Computed values

MoZrN2 (space group R-3m) (shear strain of +2.25% between the [0001] and [11-20] directions) was studied in PBE, where its average nearest-neighbor distance equals 2.207 angstrom, its min. Zr–1NN distance equals 2.220 angstrom and its maximum first-shell bond length around zirconium equals 2.256 angstrom.

As measured, unstrained MgO (rock salt, Fm-3m) has a band gap of 7.7 eV. Within GW (G0W0@PBE), h-MgO (space group P63/mmc) (-2.4% biaxial strain in the (11-20) plane) is found to have a calculated minimum direct band gap of 5.648 eV.

MoNbN2 (space group P-6m2) (external pressure of 20 GPa) was studied in WC, where its calculated energy band gap equals 0.0 eV.

ZrAu2CaSe4 (space group I-4m2) was studied in PBE, where its theoretical density equals 7.010 g/cm³, its average nearest-neighbor distance equals 2.737 angstrom, its lattice parameter along the a axis equals 5.459 angstrom, its lattice parameter c equals 13.37 angstrom and its ⟨d⟩ from the Ca site to its 5 NNs equals 2.887 angstrom.

Within PBEsol, Sn2CaBaO6 (space group P4/mmm) is found to have a volume of 14 Å3/atom.

Experimentally, unstrained TiO2 (rutile, P42/mnm) has a smallest direct gap of 3.2 eV. Within HSE06, rutile (titanium(IV) oxide) (uniaxial strain ∥ [100]: +2%, transverse dimensions constant) is found to have a calculated minimum direct band gap of 3.385 eV.

Within PBEsol, TaTiO4 (space group P-4m2) is found to have an average DOS within approximately ±0.2 eV of the Fermi level of 0.743 states/eV per atom, a spin polarization P close to the Fermi level of 81.58 % and a largest on-site spin moment of 0.666 μ_B.

Within PBEsol, VMoP2I2 (space group P-6m2) (external pressure of 1.5 GPa) (remark: doubtful) is found to have a net magnetization of 0.0 μB per atom.

Within PBE0@PBE, MoSeTe (space group P3m1) (-1.5% biaxial strain in the (0001) plane) is found to have a calculated energy band gap of 1.3 eV.

Within revPBE, Al4InScN6 (space group Cm) (remark: doubtful) is found to have a harmonic mean of the directional hole effective masses of 1.681 m0.

Within PBE, Nb2ZrHfN4 (space group P2/m) (under biaxial strain of -0.8% in the (001) plane) is found to have an average DOS within approximately ±0.2 eV of the Fermi level of 0.342 states/eV per atom.

Within PBEsol, SiGe (space group R3m) (under biaxial strain of -2% in the (11-20) plane) is found to have a volume of 21 Å3/atom.

V2GeO4F2 (space group Pnma) (under biaxial strain of -1% in the (100) plane) was studied in HSE06, where its largest on-site spin moment equals 1.529 μ_B.

BiMn2Cl (space group P3m1) was studied in PBE, where its lattice parameter along the a axis equals 4.119 angstrom, its lattice parameter c equals 6.488 angstrom, its theoretical density equals 6.171 g/cm³, its average nearest-neighbor distance equals 2.847 angstrom, its min. Bi–1NN distance equals 2.813 angstrom and its maximum first-shell bond length around bismuth equals 2.814 angstrom.

Within HSE06@PBE, SnSiO4 (space group Pc) (uniaxial strain ∥ [010]: +1%) is found to have a calculated minimum direct band gap of 5.154 eV.

As measured, unstrained ZnNi (Pm-3m) has a volume of 12.30 Å³/atom (diffraction). β-ZnNi (space group Pm-3m) (uniaxial strain ∥ [001]: -2.4%) was studied in PBE, where its volume equals 12 Å3/atom.

Within PBEsol, ilmenite cadmium metastannate (uniaxial strain ∥ [0001]: +2.4%) is found to have an effective mass of electrons of 0.16 m0.

Ga5AlP3As3 (space group Cm) (-1% uniaxial strain along [100]) was studied in PET-OMat-S (machine-learned potential), where its strain-induced change in total energy equals 0.577 meV/atom and its uniaxial stress (tension positive) equals -0.820 GPa.

LiNbO3-type FeTiO3 was studied in TPSS, where its net magnetization equals 0.8 μB per atom.

Within r2SCAN, In4NP2As (space group Amm2) (at 8 GPa) is found to have an average DOS within approximately ±0.2 eV of the Fermi level of 0.081 states/eV per atom.

Within PBE, a 2D slab of tungsten(IV) sulfide (in-plane εxx = εyy = -2%) is found to have an average nearest-neighbor distance of 2.418 angstrom, an out-of-plane distance between the outermost atoms of 3.525 angstrom, a min. W–1NN distance of 2.398 angstrom and a maximum first-shell bond length around tungsten of 2.741 angstrom.

Within PW91, Sn3Pb3Ca2 (space group P-4m2) is found to have an average DOS within approximately ±0.2 eV of the Fermi level of 0.367 states/eV per atom.

Sn2Cu3Ni3 (space group R-3m) (external pressure of 4 GPa) was studied in PBE, where its ΔV/V0 equals -2.678 %.

Within PBEsol, Ta2AsP (space group Imm2) (under biaxial strain of -0.8% in the (100) plane) (remark: doubtful: the k-mesh, or the interpolation on it, may be too coarse) is found to have an average DOS within approximately ±0.2 eV of the Fermi level of 0.131 states/eV per atom.

SrPbF4 (space group R-3m) was studied in PBE, where its lowest ω_opt(Γ) (< 0 if imaginary) equals 60.92 cm-1.

SnSi7 (space group P-43m) (under biaxial strain of -1% in the (001) plane) was studied in PBE, where its strain-induced change in total energy equals 2.097 meV/atom and its mean in-plane stress σ∥ (positive = tensile) equals -1.499 GPa.

TaMg2ScS6 (space group Fm-3m) was studied in PBEsol, where its average DOS within approximately ±0.2 eV of the Fermi level equals 0.377 states/eV per atom.

A 2D slab of BiAs2SbSe3Te3 was studied in PBEsol, where its lattice parameter along the a axis equals 4.024 angstrom, its b equals 7.046 angstrom, its average nearest-neighbor distance equals 2.741 angstrom and its out-of-plane distance between the outermost atoms equals 7.059 angstrom.

Experiment gives CdS (wurtzite, P63mc) a band gap of 2.42 eV (at Γ). cadmium monosulfide (space group P6_3/mmc) was studied in r2SCAN, where its calculated minimum direct band gap equals 1.161 eV.

Experiment gives InTlTe2 (I4/mcm) a bulk modulus of 19.4 GPa (tetragonal TlSe-type (B37), powder, high-pressure synchrotron XRD). TlSe-type InTlTe2 (space group I4/mcm) was studied in PET-MAD-S 1.6 (machine-learned potential), where its bulk elastic modulus equals 21 GPa.

In the lab, KLuS2 (R-3m) at ambient pressure shows a highest zone-centre phonon of 287 cm⁻¹ (single crystal, 300 K, Raman). Within PBE, potassium lutetium sulfide (space group R-3m) (external pressure of 0.5 GPa) (remark: without LO-TO splitting) is found to have a highest phonon wavenumber at q = 0 (without LO–TO splitting) of 277 cm-1.

Within WC, In2SrAs2 (space group P6_3/mmc) (uniaxial strain ∥ [11-20]: -2.4%) (remark: doubtful: the k-points may have missed a band edge, or a crossing of bands) is found to have a calculated minimum direct band gap of 0.363 eV.